Simulation summary

Calculations on the (001) surface of Hf2Ag (I4/mmm) (5.9 Å film) with GGA-PBE yield a DOS within ~0.2 eV of E_F of 2.083 states/eV per atom.
With DFT-LDA, we obtain for a TiNbGe₂(100) slab (Cmmm) (7.2 Å slab) (remark: doubtful: it includes the strain energy of another functional's geometry) an E_surf of 2.09 J/m².
Calculations on a body-centered cubic molybdenum(110) slab (11.2 Å slab) with r2SCAN+SOC yield a DOS within ~0.2 eV of E_F of 0.728 states/eV per atom.
Calculations on In_Ge (site 1 of 2) in ScGe₂SbTe₅ (P3m1) (1 of 8 replaced) with SevenNet-0 (machine-learned potential) (remark: doubtful: it includes the strain energy of another functional's geometry) yield a substitutional energy of -0.29 eV.
With PBE0@PBE, we obtain for ordered Hf₀.₅Zr₀.₅S₃ (Pm) a calculated energy band gap of 2.72 eV.
Calculations on Y₂In₂Ga₃AlN₈ (Pm) with GGA-PBE yield an energy relative to the composition-weighted average of In₄Ga₃AlN₈ and Y₄Ga₃AlN₈ in their Pm forms of 17.88 meV/atom.
Calculations on Ga₄P₂AsSb (P3m1) with GGA-PBE (remark: doubtful) yield a polycrystalline shear modulus in the Voigt-Reuss-Hill approximation of 27.04 GPa, an isotropic Young's modulus in the Voigt–Reuss–Hill (VRH) scheme of 70.66 GPa, an elastic stiffness constant C11 of 94.78 GPa, an elastic stiffness constant C12 of 60.62 GPa, an elastic stiffness constant C13 of 24.56 GPa and an elastic stiffness constant C33 of 139.0 GPa.
Calculations on an InAlPAs(112̄0) slab (R3m) (8.2 Å slab) with SevenNet-l3i5 (machine-learned potential) yield an E_surf of 0.52 J/m².
Calculations on a CoNi₂Si₆(112̄0) slab (P3̄m1) (3.8 Å slab) with DFT-LDA (remark: doubtful: it includes the strain energy of another functional's geometry) yield an E_surf of 1.82 J/m².
With DFT-LDA, we obtain for ordered Mg₀.₅Zn₀.₅O (I4₁/amd) a calculated energy band gap of 2.04 eV. Experimentally, Mg0.5Zn0.5O (alloy, P63mc) has a band gap of 4.5 eV (film).
With GGA-PBEsol, we obtain for Mo_Ta⁰ (site 1 of 2) in Ta₂WMoP₄ (Cm) (24-atom simulation cell, with respect to the elemental phases) an E_f of 0.56 eV.
With GGA-PBE, we obtain for an orthorhombic cobalt ditelluride(001) slab (7.8 Å slab) a work function Φ of 4.62 eV.
With GGA-PBE, we obtain for a neutral Al vacancy (site 2 of 3) in GaAl3O6 (R3) (40-atom cell) a net spin magnetic moment per cell of 3 μB and a highest spin magnetic moment among all atomic sites of 0.352 μB.
Calculations on a sheet of α-SnO (P4/nmm) (1 layer) with r2SCAN+rVV10 yield a valence band maximum below the vacuum level of 5.74 eV. Measurements on SnO (P4/nmm) find an ionisation energy of 4.65 eV (film, p-type, measured in air, photoelectron spectroscopy in air).
With r²SCAN, we obtain for a ZrTa₄C₅(100) slab (C2/m) (4.6 Å slab) a work function Φ of 4.51 eV. Experimentally, Ta0.8Zr0.2C (alloy) has a work function of 4.01 eV (polycrystal, 1800 K, effective work function for A = 120 A/cm2/K2, vacuum hot-pressed, thermionic emission).
Calculations on K2AgBi (Cmcm) with GGA-PBE yield a polycrystalline shear modulus in the Voigt-Reuss-Hill approximation of 7.92 GPa, an isotropic Young's modulus in the Voigt–Reuss–Hill (VRH) scheme of 20.32 GPa and a Hill-averaged Poisson ratio of 0.282.